DFT results

Q: What does HISS give for Ti3NbC3 (Cmcm)?
A: The V/N is 11.4 A^3/atom.

Q: What does MACE-MPA-0 (machine-learned potential) give for PbO2 (Fm-3m)?
A: The V/N is 12.8 A^3/atom.
In the lab, PbO2 (P42/mnm) shows a volume of 13.87 Å³/atom (diffraction).

Task: estimate the HSE06 result for Sc2Co3Si (P63/mmc).
Answer: V/N 13.2 A^3/atom
When it is measured, the volume is 13.96 Å³/atom (diffraction).

Q: What does r²SCAN+D3(BJ) give for SO3 (sulphur trioxide) (P21/c) (+2% biaxial strain in the (001) plane)?
A: The V/N is 13.0 A^3/atom.
In experiments on unstrained SO3 (P21/c), the volume is 13.78 Å³/atom (diffraction).

Task: estimate the r2SCAN result for GaAl2P3 (Cc) (-2% uniaxial strain along [100]).
Answer: V/N 20.2 A^3/atom

Q: What does PBEsol give for CoNi2Hg (P4/mmm)?
A: The V/N is 12.8 A^3/atom.

Q: What does PET-OMat-S (machine-learned potential) give for ordered V6CrSi0.5Ge0.5 (Fm-3)?
A: The V/N is 13.1 A^3/atom.

Task: estimate the PBEsol result for delta-AuSn (P63/mmc) (+0.75% uniaxial strain along [0001]).
Answer: V/N 22.6 A^3/atom
Experiment gives unstrained AuSn (P63/mmc) a volume of 22.35 Å³/atom (diffraction).